Computed values

With LDA, we obtain for tetragonal ordered Mg0.5Hg0.5S (No. 115) a computed band gap of 1.10 eV.
With HISS, we obtain for orthorhombic TaWTi2Si4 (No. 25) a computed band gap of 0.00 eV.
With HSE06, we obtain for W2SiC (Imm2) a computed band gap of 0.00 eV.
With DSH, we obtain for tetragonal NaInSe2 (No. 122) a computed band gap of 3.14 eV.
With PBEsol, we obtain for scheelite SrWO4 (I41/a) (+0.8% uniaxial strain along [110]) a computed band gap of 4.42 eV.
Calculations on rhombohedral Mg2AlB6 (No. 166) with r²SCAN yield a computed band gap of 0.00 eV.
In experiments on unstrained Nb3Sb (Pm-3n), the band gap is 0 eV (a metal, no gap). Calculations on Cr3Si-type Nb3Sb (+2.4% biaxial strain parallel to (110), zero out-of-plane strain) with HSE06 yield a computed band gap of 0.00 eV.
Experimentally, Cu (Fm-3m) has a band gap of 0 eV (a metal, no gap). Calculations on cubic Cu (No. 225) with HSEsol yield a computed band gap of 0.00 eV.
Calculations on orthorhombic BaLaAgS3 (No. 63) (uniaxial strain ∥ [001]: -3%) with HSE06 yield a computed band gap of 2.71 eV.
Measurements on In2O3 (Ia-3) find an optical gap of 3.75 eV (undoped). With r2SCAN+D3(BJ)-ATM, we obtain for orthorhombic In2O3 (No. 60) a computed band gap of 1.62 eV.
Calculations on tetragonal TiCu2Sn (No. 123) (at the lattice parameters of TiCu2Ge) with HSEsol yield a computed band gap of 0.00 eV.
With rVV10, we obtain for triclinic CdNSe2S (No. 2) a computed band gap of 0.00 eV.
With HSE06, we obtain for tetragonal BaO2 (No. 139) a computed band gap of 3.85 eV.
With HSE06, we obtain for Ag2HgSiSe2Te2 (Fmm2) a computed band gap of 0.64 eV.
Calculations on Hg2Ga2Se3Te (R3m) (on the lattice of In2Ga2Se3Te) with r2SCAN+D3(BJ) yield a computed band gap of 0.00 eV.
With HSE06, we obtain for Ag2SnGeBr6 (R3) (-4.5% uniaxial strain along [0001], other dimensions held) a computed band gap of 3.39 eV.
With HSE06, we obtain for orthorhombic NaLiTe (No. 62) a computed band gap of 3.16 eV.
Calculations on tetragonal Nb4N5 (No. 87) ((001) plane strained biaxially by +1.6%) with HSE06 yield a computed band gap of 0.00 eV.
As measured, unstrained PbO (phase not stated) has a band gap of 2.0 eV. Calculations on orthorhombic PbO (No. 31) (at the lattice parameters of SnO) with GW (G0W0 from r2SCAN) yield a computed band gap of 2.32 eV.
Calculations on rhombohedral Y2SiSe (No. 166) (at the lattice parameters of Sc2SiSe) with HSE06 yield a computed band gap of 0.00 eV.
Experiment gives unstrained ScN (Fm-3m) a band gap of 0.9 eV. Calculations on hexagonal ScN (No. 194) (at the lattice parameters of YN) with HSE06 yield a computed band gap of 1.62 eV.
With HSE06, we obtain for cubic ZrNbMoIr (No. 216) a computed band gap of 0.00 eV.
With PBEsol, we obtain for cubic ordered InAs0.25P0.75 (No. 221) (uniaxial strain ∥ [110]: -1%) a computed band gap of 0.00 eV.
With HSE06, we obtain for monoclinic LiReCl6 (No. 12) (remark: doubtful) a computed band gap of 0.55 eV.
With HSEsol, we obtain for V2ReCuAs2 (Imma) a computed band gap of 0.00 eV.
Calculations on monoclinic Co3Ni2 (No. 12) with HSE06 (remark: doubtful: the cell isn't fully relaxed) yield a computed band gap of 0.00 eV.
With DD-RSH-CAM, we obtain for monoclinic MgSnP2O8 (No. 12) a computed band gap of 7.43 eV.
Calculations on trigonal ordered Al0.5Ga0.5N (No. 156) ((3+3) SL) with HSE06 yield a computed band gap of 3.93 eV.
With HSE06, we obtain for rhombohedral Sc3C2 (No. 166) a computed band gap of 0.00 eV.
Measurements on unstrained MgSiN2 (wurtzite-type superstructure, orthorhombic, Pna21) find a band gap of 5.6 eV (powder, X-ray absorption and emission spectroscopy). With M05, we obtain for orthorhombic MgSiN2 (uniaxial strain ∥ [100]: -1.2%) a computed band gap of 7.00 eV.
Calculations on monoclinic InAl2 (No. 12) with PBEsol yield a computed band gap of 0.00 eV.
Calculations on orthorhombic InAl2PAs2 (No. 44) (at p = 4 GPa) with WC yield a computed band gap of 1.36 eV.